tetragonal Ni2Fe5Mn (space group #139) | DFT-PBEsol | average volume per atom: 11.0 A^3/atom
tetragonal CuGeBi2 (space group #122) | DFT-r2SCAN | average volume per atom: 29.6 A^3/atom
trigonal SnSeO (space group #144) | DFT-r2SCAN | average volume per atom: 25.3 A^3/atom
rhombohedral Cu3MoTi3 (space group #160), at 1.5 GPa | MACE-MPA-0 (machine-learned potential) | average volume per atom: 14.6 A^3/atom
tetragonal Sb2InSn (space group #123), (001) biaxial strain, ε = -2% | r²SCAN-L | average volume per atom: 27.7 A^3/atom
monoclinic Mg2SbN3 (space group #15) | DFT-r2SCAN | average volume per atom: 12.7 A^3/atom
TaCo2 (space group C2/m) | DFT-PBEsol | average volume per atom: 12.4 A^3/atom; vs lab value: TaCo2 (Fd-3m): volume = 12.59 Å³/atom (diffraction)
C16H22N2O4S (space group P1) | rVV10 | average volume per atom: 9.2 A^3/atom; vs lab value: volume = 9.77 Å³/atom (173 K, diffraction)